PET-OMat-S (machine-learned potential) gives NbMoN₂ in P-6 (under uniaxial strain of -0.5% in the [11-20] direction) a volume per atom of 11 Å³ per atom.
PBEsol gives WMoSi₄ in I4₁/amd a volume per atom of 13 Å³ per atom.
GFN1-xTB (tight binding) predicts that Pb₄SSe₃ in I4/mmm has a volume per atom of 25 Å³ per atom.
PBE+U gives Mn₃FeF₈ in P-4 a volume per atom of 12 Å³ per atom.
PBE gives BaCu₂SnSe₄ in Ama2 (-0.8% isotropic strain within the (100) plane) a volume per atom of 27 Å³ per atom. Measurements on unstrained BaCu2SnSe4 (Ama2) find a volume of 26.37 Å³/atom (298 K, diffraction).
SevenNet-0 (machine-learned potential) predicts that W2Mo3 in C2/m (+0.75% uniaxial strain along [100]) has a volume per atom of 16 Å³ per atom.
PET-OMat-S (machine-learned potential) predicts that Ba₂ZrS₄ in I4/mmm has a volume per atom of 28 Å³ per atom.
r²SCAN+rVV10 predicts that LaPbAlNbO₆ in I-4m2 has a volume per atom of 12 Å³ per atom.
PET-OMat-S (machine-learned potential) gives HfNb5 in P2/m a volume per atom of 19 Å³ per atom.
PET-OMAD-S+D3(BJ) (machine-learned potential) gives BaSrTi2O6 in Amm2 (+3% biaxial strain in the (001) plane) a volume per atom of 12 Å³ per atom.
TPSS predicts that LuScSi2O7 in C2 (at 8 GPa) has a volume per atom of 11 Å³ per atom.
PET-OMat-S+D3(BJ) (machine-learned potential) predicts that Ga₃Al₂Sb₅ in R3m (under an applied pressure of 3 GPa) has a volume per atom of 28 Å³ per atom.
PBEsol predicts that BaGe₆N₈ in Imm2 has a volume per atom of 14 Å³ per atom.
PBEsol gives VTiCN in Cm a volume per atom of 9 Å³ per atom.
SevenNet-l3i5 (machine-learned potential) predicts that Li2FeNi3O8 in R-3m (+1.5% biaxial strain in the (0001) plane) has a volume per atom of 10 Å³ per atom.
vdW-DF-cx gives PtTe in R-3m (+1.5% biaxial strain in the (0001) plane) a volume per atom of 23 Å³ per atom. Experimentally, unstrained PtTe (R-3m) has a volume of 22.65 Å³/atom (diffraction).
PET-MAD-S 1.6 (machine-learned potential) gives Rb₂Pd₃Se₄ in Fddd (under uniaxial strain of +1% in the [010] direction) a volume per atom of 27 Å³ per atom.
PBEsol gives Al₂RuFeO₆ in R3 (+1.5% isotropic strain within the (0001) plane) (remark: doubtful) a volume per atom of 10 Å³ per atom.
PBE predicts that rock salt HfN in Fm-3m has a volume per atom of 12 Å³ per atom. Experimentally, it has a volume of 11.53 Å³/atom (diffraction).
PBE predicts that Sm₂Mn₁₅Ni₂ in R-3m has a volume per atom of 13 Å³ per atom.
PBE gives Y₄Ga₃AlN₈ in P-4 a volume per atom of 14 Å³ per atom.
PBE predicts that Dy₂Ni₂₁B₆ in Fm-3m has a volume per atom of 10 Å³ per atom.
PET-MAD-S 1.6 (machine-learned potential) predicts that Cu₆SnGe in Pmm2 has a volume per atom of 13 Å³ per atom.
PBE predicts that TiTaN₂ in P4/mmm has a volume per atom of 10 Å³ per atom.